Simulation summary

Cu1 Rh1 (Amm2)
functional: DFT-PBEsol
cell volume per atom: 12.6 Å3/atom

Bi3O4I (P4/mmm)
functional: OFR2
cell volume per atom: 18.9 Å3/atom

Ga1 In3 N7 Sc3 (R3m), under biaxial strain of +0.5% in the (0001) plane
functional: DFT-r2SCAN
cell volume per atom: 11.7 Å3/atom

CuBiO2 (C2/m)
functional: DFT-HSE06
cell volume per atom: 17.7 Å3/atom

ordered Zn0.5Hg0.5TiO3 (R3), -1.2% uniaxial strain parallel to [0001]
functional: SCAN+rVV10
cell volume per atom: 11.1 Å3/atom

Ge (R-3m)
functional: MS0
cell volume per atom: 18.8 Å3/atom
expt.: Ge (Fd-3m): volume 22.63 Å³/atom (298 K, diffraction)

SrScCuTe3 (P21/m)
functional: DFT-r2SCAN
cell volume per atom: 29.1 Å3/atom

Co1 Ir1 Si2 Y1 (I-4m2)
functional: AM05
cell volume per atom: 15.2 Å3/atom

SiGe7 (I-42m)
functional: DFT-r2SCAN
cell volume per atom: 22.4 Å3/atom

Ba2 Br1 In1 O3 (P4/nmm), under biaxial strain of +1% in the (001) plane
functional: DFT-r2SCAN
cell volume per atom: 20.4 Å3/atom

LuYTl2Te3S (Pm)
functional: WC
cell volume per atom: 30.6 Å3/atom

In1 Ni6 Sb1 (P-6m2)
functional: DFT-r2SCAN
cell volume per atom: 12.5 Å3/atom

tetragonal Fe2B (I4/mcm)
functional: DFT-PBEsol
cell volume per atom: 8.6 Å3/atom
expt.: volume 9.24 Å³/atom (diffraction)

ordered InSbS1.5Se1.5 (R3m), under biaxial strain of +2% in the (0001) plane
functional: rVV10
cell volume per atom: 26.2 Å3/atom

rhombohedral LaNiO3
functional: PET-OMat-S (machine-learned potential)
cell volume per atom: 11.7 Å3/atom
expt.: volume 11.25 Å³/atom (diffraction)

Rh3 Ta2 Y1 (P4/mmm)
functional: PET-OMat-S (machine-learned potential)
cell volume per atom: 17.9 Å3/atom